DFT (PBE) gives B1 lithium bromide (under 15 GPa pressure) a Poisson's ratio (Hill average) of 0.278, a longitudinal speed of sound in a polycrystal of 5.476 km/s, a transverse speed of sound in a polycrystal of 3.038 km/s and an elastic Debye temperature of 404.3 K. Experiment gives LiBr (Fm-3m) at ambient pressure a longitudinal speed of sound of 3.62 km/s (at 298 K), a transverse speed of sound of 2.072 km/s (isotropic speed) and a Debye temperature of 340 K (from measurements near half the Debye temperature). Experiment gives LiBr (rock salt, Fm-3m) at ambient pressure a Poisson's ratio of 0.259 (300 K, Hill average of single-crystal elastic constants, ultrasonic pulse).
PET-OMAD-S (machine-learned potential) predicts that antifluorite sodium telluride has a Poisson's ratio (Hill average) of 0.286, a longitudinal speed of sound in a polycrystal of 3.243 km/s, a transverse speed of sound in a polycrystal of 1.774 km/s and an elastic Debye temperature of 185.9 K.
DFT (PBEsol) predicts that zinc-blende boron phosphide (under 10 GPa pressure) has a Poisson's ratio (Hill average) of 0.169, a longitudinal speed of sound in a polycrystal of 11.77 km/s, a transverse speed of sound in a polycrystal of 7.431 km/s and an elastic Debye temperature of 1096 K. As measured, BP (F-43m) at ambient pressure has a Poisson's ratio of 0.19 and a Debye temperature of 985 K.
DFT (PBEsol) predicts that In1 Lu3 P1 (Pm-3m) has a Poisson's ratio (Hill average) of 0.237, a longitudinal speed of sound in a polycrystal of 3.908 km/s, a transverse speed of sound in a polycrystal of 2.293 km/s and an elastic Debye temperature of 257.1 K.